cubic Laves phase GdPt2 / rev-vdW-DF2 / volume 18.9 Å³/atom; vs measured: volume = 18.54 Å³/atom (diffraction)
carlinite (Tl2S) / optB86b-vdW / volume 29.5 Å³/atom; vs measured: volume = 28.71 Å³/atom (diffraction)
Ruddlesden-Popper Sr2TiO4 (I4/mmm) / MACE-MPA-0 (a learned potential that was trained on PBE), at its own relaxed structure and not DFT's / volume 14.0 Å³/atom; vs measured: volume = 13.58 Å³/atom (diffraction)
CaTaO2N (Pmc21) / r²SCAN+rVV10 / volume 12.2 Å³/atom
LiLuF4 (I41/a) / r²SCAN+D4 / volume 11.4 Å³/atom
cubic TmPt2 (Fd-3m) / vdW-DF3-opt2 / volume 18.2 Å³/atom; vs measured: volume = 17.97 Å³/atom (diffraction)
monoclinic BaGa2Ge2O8 (P21/c) / HSE06 / volume 15.9 Å³/atom; vs measured: volume = 15.61 Å³/atom (diffraction)
tetragonal Zn3P2S8 (P-4n2) / revPBE / volume 23.1 Å³/atom; vs measured: volume = 21.31 Å³/atom (diffraction)